DFT results

Within GGA-PBEsol, TiN (titanium(III) nitride) is found to have a K_0 of 302 GPa. Measurements on it find a bulk modulus of 282 GPa (powder, radial X-ray diffraction in a diamond-anvil cell at 54.7 degrees).
Within r²SCAN+D4, WNbSeS₃ in #6 is found to have a K_0 of 51 GPa.
Mo₁₅VFeMg₇O₅₆ in #1 was studied in r²SCAN+U, where its K_0 equals 53 GPa.
Sr2Cd6Sn3 in P-62m was studied in GGA-PBEsol, where its K_0 equals 46 GPa.